Computed values

Q: What does r²SCAN give for MoSeTe (P-6m2, no. 187)?
A: The electron band mass is 0.71 m0.

Task: estimate the GGA-PBEsol result for TlGaPAs (Pmm2, no. 25) (remark: without LO-TO splitting).
Answer: maximum zone-center phonon frequency (no LO-TO splitting) 311 cm⁻¹

Q: What does GFN1-xTB (tight binding) give for ordered Sn0.5Ge0.5 (P6_3mc, no. 186) (6 GPa)?
A: The volume per atom is 26.2 Å3/atom.

Q: What does r²SCAN give for CSi5 (P-6m2, no. 187)?
A: The ΔH_f is 0.28 eV/atom.

Experiment gives CsO (Immm) at ambient pressure a volume of 26.11 Å³/atom (diffraction).
Q: What does revPBE give for cesium peroxide (Immm, no. 71) (4 GPa)?
A: The volume per atom is 25.2 Å3/atom.

Task: estimate the DFT-LDA result for Mn2Sb2Te5 (P-3m1, no. 164) (alternating spin-up and spin-down (10-11) planes).
Answer: largest atomic spin magnetic moment 4.165 Bohr magnetons

Q: What does GFN1-xTB (tight binding) give for B3N2P (Imm2, no. 44) (sheared by +1.5% between the [001] and [100] axes)?
A: The theoretical energy band gap is 3.20 eV.

Task: estimate the GGA-PBEsol result for Mg2HfTiO6 (Fm-3m, no. 225).
Answer: ΔH_f -2.59 eV/atom

When NbTe2 (C2/m) is measured, the volume is 26.20 Å³/atom (diffraction).
Task: estimate the PBE+D3(BJ) result for monoclinic niobium ditelluride (C2/m, no. 12).
Answer: volume per atom 25.0 Å3/atom

Task: estimate the DFT-LDA result for Ca2Si2AsP2Cl3 (Cm) (remark: doubtful: it includes the strain energy of another functional's geometry).
Answer: ΔH_f -0.91 eV/atom

Q: What does DFT-LDA give for TiSi5N8 (I-4) (remark: doubtful)?
A: The harmonic mean of the directional hole effective masses is 1.638 m0.

Task: estimate the GGA-PBE result for Pb3ZrTi2O9 (Cmmm) (at 4 GPa).
Answer: theoretical energy band gap 2.07 eV

Q: What does GGA-PBE give for a sheet of Sn2SeS3 (+3% biaxial strain in its plane)?
A: The strain energy is 17.37 meV atom⁻¹ and the average in-plane stress (tensile positive) is 2.137 N/m.

Task: estimate the vdW-DF-cx result for a two-dimensional (2D) nanosheet of VSnTe4 (remark: doubtful: it includes the strain energy of another functional's geometry).
Answer: ΔH_f -0.05 eV/atom

Task: estimate the SevenNet-0 (machine-learned potential) result for In2AlAs2Sb (P3m1, no. 156) (4 GPa).
Answer: volume per atom 27.6 Å3/atom

Q: What does RPBE give for a two-dimensional (2D) nanosheet of molybdenum dioxide?
A: The theoretical smallest valence-to-conduction band gap at the same k-point is 1.719 eV.

In the lab, BN (hexagonal (graphite-like), P63/mmc) shows a formation enthalpy of -254 kJ/mol, or -1.32 eV/atom.
Q: What does GGA-PBEsol give for boron nitride (P-6m2, no. 187)?
A: The ΔH_f is 1.12 eV/atom.

Task: estimate the PBE+D3(BJ) result for SnPbGe2 (P-4m2, no. 115) (uniaxial strain ε = +1.5% along [100]).
Answer: DOS within ~0.2 eV of E_F 0.135 states/eV per atom

Task: estimate the GGA-PBE result for MgCdTi2O6 (R3, no. 146) (uniaxial strain ε = +1.2% along [1-100]).
Answer: harmonic mean of the directional hole effective masses 1.562 m0, strain energy 0.971 meV atom⁻¹ and uniaxial stress σ (positive in tension) 2.428 GPa

Q: What does GGA-PBE give for In5AlN6 (Cm, no. 8) (remark: doubtful: the gap is so narrow that the bands may be crossed or inverted)?
A: The theoretical energy band gap is 0.12 eV.

Q: What does GGA-PBE give for MnFe3 (P4/mmm)?
A: The ΔH_f is 0.05 eV/atom.

Q: What does MACE-MPA-0 (machine-learned potential) give for HfSnO4 (Cmmm, no. 65)?
A: The volume per atom is 12.7 Å3/atom.

Task: estimate the GGA-PBEsol result for Cu3TaTe3Se (R3m, no. 160) (-1.2% biaxial strain parallel to (10-10)) (remark: doubtful).
Answer: mean in-plane stress (negative in compression) -0.990 GPa

Q: What does revPBE give for ZnPdAl2 (Fm-3m, no. 225)?
A: The DOS within ~0.2 eV of E_F is 0.491 states/eV per atom and the average Fermi velocity is 7.662 10⁵ m/s.

Task: estimate the HSE06@PBE result for cesium tetrachloromercurate (P2_1, no. 4) (+1.6% biaxial strain parallel to (010)).
Answer: theoretical smallest valence-to-conduction band gap at the same k-point 4.282 eV

Task: estimate the PET-OMAD-S (machine-learned potential) result for Pt4GeSi3 (Pmc21) (+2% uniaxial strain along [010]).
Answer: strain energy 3.064 meV atom⁻¹ and uniaxial stress σ (positive in tension) 3.265 GPa

Task: estimate the SevenNet-0 (machine-learned potential) result for SrRu2As2 (I4/mmm, no. 139) (uniaxial strain ε = -3% along [100]).
Answer: volume per atom 20.1 Å3/atom

Task: estimate the GGA-PBEsol result for Cu3AgBr4 (P-43m, no. 215).
Answer: bulk modulus B_0 49 GPa

Q: What does PBE+D3(BJ) give for ordered In0.5Ga0.5S (P6_3mc, no. 186) (using the InGaSe2 cell parameters)?
A: The wavenumber of the lowest-lying optical phonon at the Brillouin zone centre (negative if imaginary) is 13.31 cm⁻¹.

Task: estimate the MACE-MPA-0 (machine-learned potential) result for HfMo3N4 (C2/m, no. 12) (uniaxial strain ε = +3.6% along [100]).
Answer: strain energy 16.50 meV atom⁻¹ and uniaxial stress σ (positive in tension) 13.29 GPa

Experimentally, VB2 (P6/mmm) at ambient pressure has a volume of 7.82 Å³/atom (diffraction).
Q: What does PET-OMat-S (machine-learned potential) give for AlB2-type vanadium diboride (P6/mmm, no. 191) (16 GPa)?
A: The volume per atom is 7.4 Å3/atom.

Q: What does GGA-PBE give for KInTi2O6 (I-42m) (at 4 GPa)?
A: The a is 5.400 Å, the c-axis lattice parameter is 7.787 Å, the mass per unit volume is 5.055 g/cm3, the average nearest-neighbor distance is 2.057 Å and the average distance from the K site to its 12 nearest neighbors is 2.754 Å.